With r²SCAN, we obtain for BaIr2Sn2 [I4/mmm] a volume of 24.1 Å³/atom.
Calculations on TaNi2In [Fm-3m] with r²SCAN (remark: without LO-TO splitting) yield a highest zone-center phonon of 198 cm-1.
Calculations on Ti2N2S [I4/mmm] with PET-OMAD-S (machine-learned potential) yield an elastic constant C44 of 15.57 GPa, a Poisson's ratio (Hill average) of 0.388, a longitudinal speed of sound in a polycrystal of 7.606 km/s, a transverse speed of sound in a polycrystal of 3.252 km/s and an elastic Debye temperature of 431.4 K.
With r²SCAN, we obtain for Ti3Si2 [P4/mbm] a density of states within about 0.2 eV of the Fermi level of 0.762 states/eV per atom.
With LDA, we obtain for solid hydrogen peroxide (HO) (+2.4% (110) biaxial strain, out-of-plane dimension fixed) a lowest optical phonon at the zone centre (negative if imaginary) of 123.7 cm⁻¹.
Calculations on KCuS [Pnma] with HSE06 yield a lowest optical phonon at the zone centre (negative if imaginary) of 28.44 cm⁻¹.
Calculations on VW3 [Immm] with MACE-MPA-0 (machine-learned potential) yield a volume of 15.5 Å³/atom.
Calculations on In2ZrBr6 [P-3m1] with LDA yield a volume of 29.4 Å³/atom.
With PET-OMat-S (machine-learned potential), we obtain for trigonal BaSi2 [P-3m1] (-2.4% uniaxial strain along [0001]) a lowest optical phonon at the zone centre (negative if imaginary) of 74.09 cm⁻¹.
Calculations on Mg2PH [R-3m] with SCAN yield a formation energy of -0.55 eV/atom.
Calculations on Hf2VS2Se4 [P3m1] (in the unit cell of Hf2ZrS2Se4) with rVV10 yield a density of states within about 0.2 eV of the Fermi level of 0.461 states/eV per atom, a spin polarisation near the Fermi level of 81.60 % and a largest spin moment on one atom of 1.352 μB.
Calculations on W4Nb [P-1] with PET-OMat-S (machine-learned potential) yield a volume of 16.5 Å³/atom.
With HISS, we obtain for RbMgSb [P4/nmm] a calculated band gap of 1.86 eV.
Calculations on CaAu5Zn [I-4m2] with PET-OMat-S (machine-learned potential) yield a lowest optical phonon at the zone centre (negative if imaginary) of 25.97 cm⁻¹.
Calculations on PtCoSi2 [P2_1] with GGA-PBEsol yield a volume of 12.4 Å³/atom.
With DD-RSH-CAM, we obtain for Zn2CdAl2Se6 [P1] a calculated band gap of 3.12 eV.
Calculations on ScPdNi4 [F-43m] with SevenNet-0 (machine-learned potential) yield a longitudinal speed of sound in a polycrystal of 5.505 km/s, a transverse speed of sound in a polycrystal of 2.400 km/s and an elastic Debye temperature of 343.4 K.
In the lab, Cu3AsS4 (Pmn21) at ambient pressure shows a volume of 18.46 Å³/atom (diffraction). With HSE06, we obtain for Cu3AsS4 [P-43m] (under 0.5 GPa) a volume of 18.3 Å³/atom.
Calculations on InGa3P2Sb2 [P3m1] with PET-OMat-S (machine-learned potential) yield a shear modulus (Hill average) of 30.33 GPa, a Young's modulus (Hill average) of 76.23 GPa, an elastic constant C11 of 93.90 GPa, an elastic constant C12 of 36.15 GPa, an elastic constant C13 of 23.78 GPa and an elastic constant C33 of 114.8 GPa.
In the lab, unstrained SnS2 (P-3m1) shows a highest zone-centre phonon of 339 cm⁻¹ (single crystal, room-temperature far-infrared reflectivity). Calculations on SnS2 [Pnnm] (in the unit cell of PbS2) with vdW-DF2 (remark: without LO-TO splitting) yield a highest zone-center phonon of 403 cm-1.
With r²SCAN, we obtain for MnPt8 [I4/mmm] (strained +4.5% in shear between [100] and [001]) (remark: without LO-TO splitting) a highest zone-center phonon of 225 cm-1.
With GGA-PBEsol, we obtain for RbKBaSrBr6 [R3] a calculated band gap of 4.53 eV.
Calculations on Au6In [P4/mmm] (on the lattice of Au6Ag) with LDA yield a density of states within about 0.2 eV of the Fermi level of 0.300 states/eV per atom.
Calculations on Ag2InScSe3S [P1] with PET-MAD-S 1.6 (machine-learned potential) yield a shear modulus (Hill average) of 9.20 GPa, a Young's modulus (Hill average) of 25.90 GPa, a Poisson's ratio (Hill average) of 0.408, a longitudinal speed of sound in a polycrystal of 3.446 km/s, a transverse speed of sound in a polycrystal of 1.359 km/s and an elastic Debye temperature of 153.1 K.